Computed values

hybrid DFT (HSE06) predicts that barium tungsten titanium oxide (Ba2WTiO6) (space group Fm-3m, No. 225) has an electronic DOS in a window of about ±0.2 eV centered on the Fermi energy of 0.249 states/eV per atom, an isotropic shear modulus μ (Hill approximation) of 102.1 GPa, a VRH Young's modulus of 259.5 GPa, a Poisson's ratio ν_H in the Hill approximation of 0.270, a longitudinal sound velocity v_l (polycrystalline) of 6.459 km s⁻¹ and a transverse elastic wave velocity in the polycrystal of 3.624 km s⁻¹. DFT (r2SCAN) gives intermetallic ZrCuAl (space group Imma, No. 74) a volume per atom of 16 Å³ per atom. optB88-vdW+SOC gives intermetallic Au2CoSn (space group Fm-3m, No. 225) (remark: not the ground state; doubtful: it includes the strain energy of another functional's geometry) an energy relative to the P4/mmm phase of 35.08 meV per atom. hybrid DFT (HSE06) predicts that rubidium gold tin germanide (Rb2Au6SnGe) (space group R3m, No. 160) has a calculated direct gap E_g,dir of 0.296 eV. GFN1-xTB (tight binding) gives As5 B4 Sc1 (space group I-4, No. 82) a volume per atom of 13 Å³ per atom. MACE-MPA-0 (machine-learned potential) gives lanthanum yttrium silver oxide (LaY3Ag4O4) (space group I4mm, No. 107) a volume per atom of 19 Å³ per atom. DFT (PBEsol) predicts that Ge3 Se5 Sn3 Te1 (space group C2/m, No. 12) has a volume per atom of 25 Å³ per atom. DFT (r2SCAN) gives Co2CuAl4 (space group R-3m) a volume per atom of 13 Å³ per atom. mBEEF gives Al4 As3 Ga2 N3 (space group Cm, No. 8) (uniaxially strained by +2% along [010]) an electronic DOS in a window of about ±0.4 eV centered on the Fermi energy of 0.062 states/eV per atom. DFT (PBEsol) predicts that perovskite SrBiO3 (+1.5% isotropic strain within the (010) plane) (remark: doubtful) has a reciprocal of the direction-averaged inverse hole effective mass of 0.977 m₀. LAK predicts that Ag1 C1 N1 Te1 (space group Pnnm, No. 58) has an electron effective mass m* of 0.73 m₀. PBEsol+D3(BJ) predicts that Cu3N (space group Pm-3m) has an incompressibility of 144 GPa. Experiment gives it a bulk modulus of 114 GPa (powder, synchrotron X-ray diffraction in a diamond anvil cell).